{"compound": "Ag₂BiNbO₆", "space_group": "R-3", "system": "under 2 GPa pressure", "method": "PET-OMat-S (machine-learned potential)", "V/N [Å^3/atom]": 13.2}
{"compound": "V₂Al", "space_group": "P4₂/mnm", "system": "-2.4% biaxial strain parallel to (001)", "method": "DFT-r2SCAN", "V/N [Å^3/atom]": 13.4}
{"compound": "Zr₂Mo₂C₃Si", "space_group": "P6₃mc", "system": "under uniaxial strain of -0.75% in the [1-100] direction", "method": "DFT-r2SCAN", "V/N [Å^3/atom]": 12.8}
{"compound": "LiInF4", "space_group": "R-3m", "system": "at 2.5 GPa", "measured": "LiInF4 (Pbcn) at ambient pressure: volume 11.54 Å³/atom (diffraction)", "method": "PET-OMAD-S+D3(BJ) (machine-learned potential)", "V/N [Å^3/atom]": 11.0}
{"compound": "Ta2MoZn", "space_group": "Fm-3m", "method": "DFT (LDA)", "V/N [Å^3/atom]": 15.7}
{"compound": "Pb₂ZrRuO₆", "space_group": "Fm-3m", "system": "under 8 GPa pressure", "method": "DFT-PBEsol", "V/N [Å^3/atom]": 12.6}
{"compound": "orthorhombic BaF2", "space_group": "Pnma", "measured": "BaF2 (Fm-3m): volume 19.86 Å³/atom (diffraction)", "method": "DFT-PBE", "V/N [Å^3/atom]": 18.2}
{"compound": "1T-TiSe2", "space_group": "P-3m1", "system": "-1% biaxial strain in the (0001) plane", "measured": "unstrained TiSe2 (P-3m1): volume 21.60 Å³/atom (diffraction)", "method": "r²SCAN+D3(BJ)", "V/N [Å^3/atom]": 21.5}
{"compound": "ZnSnN₂", "space_group": "R3m", "system": "+1% biaxial strain parallel to (0001)", "method": "DFT (LDA)", "V/N [Å^3/atom]": 13.3}
{"compound": "In₇AlAs₆Sb₂", "space_group": "Pm", "method": "DFT-PBEsol", "V/N [Å^3/atom]": 29.1}
{"compound": "cubic HfO₂", "measured": "volume 11.15 Å³/atom (diffraction)", "method": "DFT-r2SCAN", "V/N [Å^3/atom]": 10.6}
{"compound": "Hg₃ZnSe₂TeS", "space_group": "Pm", "method": "Stillinger-Weber (force field)", "V/N [Å^3/atom]": 27.1}
{"compound": "Co₂ZrSi₂", "space_group": "I4/mmm", "system": "+3% biaxial strain parallel to (001)", "method": "PET-OMAD-S (machine-learned potential)", "V/N [Å^3/atom]": 13.6}
{"compound": "MoPdGe", "space_group": "P4/nmm", "method": "DFT-r2SCAN", "V/N [Å^3/atom]": 15.9}
{"compound": "Mn₃FePt₁₂", "space_group": "P4/mmm", "method": "PET-OMat-S (machine-learned potential)", "V/N [Å^3/atom]": 15.1}
{"compound": "SnO2", "space_group": "Fddd", "measured": "SnO2 (P42/mnm): volume 11.91 Å³/atom (diffraction)", "method": "DFT-PBEsol", "V/N [Å^3/atom]": 22.9}
{"compound": "defect chalcopyrite HgGa₂Se₄", "method": "DFT-PBEsol", "V/N [Å^3/atom]": 25.5}
{"compound": "zinc-blende AlP", "space_group": "F-43m", "system": "-0.5% biaxial strain parallel to (110)", "method": "MACE-MPA-0 (machine-learned potential)", "V/N [Å^3/atom]": 20.5}
{"compound": "Sr₂HfZrO₆", "space_group": "Fm-3m", "system": "under 5 GPa pressure", "method": "PET-OMAD-S+D3(BJ) (machine-learned potential)", "V/N [Å^3/atom]": 13.3}
{"compound": "W2TiVO8", "space_group": "Immm", "method": "PET-OMat-S (machine-learned potential)", "remark": "not the ground state; doubtful: it relaxed to a cell whose proportions differ from the given one's by over 8%", "V/N [Å^3/atom]": 11.5}
{"compound": "Ta₃C₂Si", "space_group": "P-3m1", "method": "PET-OMAD-S (machine-learned potential)", "V/N [Å^3/atom]": 12.8}
{"compound": "HfSiO₄", "space_group": "P2", "measured": "HfSiO4 (I41/amd): volume 10.73 Å³/atom (diffraction)", "method": "SevenNet-l3i5+D3(BJ) (machine-learned potential)", "V/N [Å^3/atom]": 15.3}
{"compound": "InGa₂BAs₄", "space_group": "P3m1", "method": "DFT-PBE", "V/N [Å^3/atom]": 22.8}
{"compound": "otavite (CdCO3)", "space_group": "R-3c", "measured": "volume 11.39 Å³/atom (diffraction)", "method": "PBEsol+D3(BJ)-ATM", "V/N [Å^3/atom]": 11.3}
{"compound": "tetragonal BaTiO₃", "space_group": "P4mm", "system": "-1% biaxial strain parallel to (100)", "measured": "unstrained BaTiO3 (P4mm): volume 12.85 Å³/atom (diffraction)", "method": "DFT-r2SCAN", "V/N [Å^3/atom]": 12.8}
{"compound": "BaPbZr₂O₆", "space_group": "P4/mmm", "method": "DFT-PBEsol", "V/N [Å^3/atom]": 14.4}
{"compound": "CdI2-type MgI2", "space_group": "P-3m1", "system": "-0.8% biaxial strain in the (0001) plane", "measured": "unstrained MgI2 (P-3m1): volume 34.18 Å³/atom (150 K, diffraction)", "method": "r²SCAN+D3(BJ)", "V/N [Å^3/atom]": 34.0}
{"compound": "ZrMnAu", "space_group": "C2/m", "system": "-3% biaxial strain parallel to (010)", "method": "DFT-PBEsol", "V/N [Å^3/atom]": 17.0}
{"compound": "In₂GaP₂As", "space_group": "P3m1", "method": "DFT-PBEsol", "V/N [Å^3/atom]": 24.5}
{"compound": "MoPt2Si3", "space_group": "Pmc21", "measured": "volume 14.57 Å³/atom (293 K, diffraction)", "method": "PET-OMat-S (machine-learned potential)", "V/N [Å^3/atom]": 15.0}
{"compound": "Cs₂SnClI₅", "space_group": "I4mm", "system": "under 1 GPa pressure", "method": "PET-OMat-S (machine-learned potential)", "V/N [Å^3/atom]": 42.6}
{"compound": "GeS", "space_group": "F-43m", "system": "under 2 GPa pressure", "measured": "GeS (Pnma) at ambient pressure: volume 20.48 Å³/atom (diffraction)", "method": "DFT-r2SCAN", "V/N [Å^3/atom]": 26.5}